DFT results

tetragonal PbTaNO2 (P4/mmm, #123) | PBEsol | lowest Γ-point phonon frequency excluding acoustic modes (imaginary reported as negative): -241.6 cm^-1
LaRhPtSi2 (P4/nmm) | vdW-DF2 | E_f: -0.92 eV atom⁻¹
trigonal NaInSnF6 (P312, #149) | PBEsol | E_f: -2.41 eV atom⁻¹
monoclinic Cu3AsS3Se (Cm, #8), under biaxial strain of -0.75% in the (010) plane | LDA | density of states N(E) averaged over approximately EF ± 0.2 eV: 0.154 states/eV per atom
orthorhombic YGe3 (Cmcm, #63), under biaxial strain of -1% in the (100) plane | HSE12s | calculated band gap Eg: 0.00 eV
tetragonal Sc5Pt4Ga (P4/mmm, #123) | HSE06 (remark: doubtful) | density of states N(E) averaged over approximately EF ± 0.2 eV: 0.345 states/eV per atom
Cs2PbZn2S4 (C2/m) | HSE06 | me*: 0.49 m0
triclinic C6H8B2O4 (P-1, #2), (010) biaxial strain, ε∥ = +2.4%, ε⊥ = 0 | rVV10 | total energy per atom referenced to zero strain: 2.578 meV/atom | mean biaxial stress (tension positive): 1.779 GPa
hexagonal UPtGe (P-62m, #189) | PBEsol | volume: 19.1 A^3/atom [measured: UPtGe (Imm2): volume = 19.36 Å³/atom (diffraction)]
HfSnO4 (Pm) | LDA (VWN) (remark: doubtful: the cells may differ in a second way, such as a distortion that only some of them made, so their differences needn't come from the stated change) | calculated direct gap Eg,dir: 2.113 eV
BaGe2As2 (P42mc), +4.5% shear strain between [001] and [100] | LDA (remark: doubtful: the gap is so narrow that the bands may be crossed or inverted) | calculated band gap Eg: 0.02 eV
hexagonal SrIr3Zn2 (P6/mmm, #191) | r²SCAN | calculated band gap Eg: 0.00 eV
monoclinic In2GaSb3 (C2/m, #12) | PET-OMat-S (machine-learned potential) | bulk modulus K: 34 GPa
tetragonal neptunium tetrabromide (I4_1/amd, #141), under biaxial strain of +2.25% in the (100) plane | CHGNet 0.3.0 (machine-learned potential) | volume: 34.7 A^3/atom
monoclinic LiNiI4 (P2/m, #10) | r²SCAN+rVV10 | density of states N(E) averaged over approximately EF ± 0.2 eV: 0.646 states/eV per atom | near-EF spin polarization: 40.71 % | maximum spin magnetic moment on a single atom: 1.134 μB
NbMoB (Cmcm) | PBEsol | volume: 12.6 A^3/atom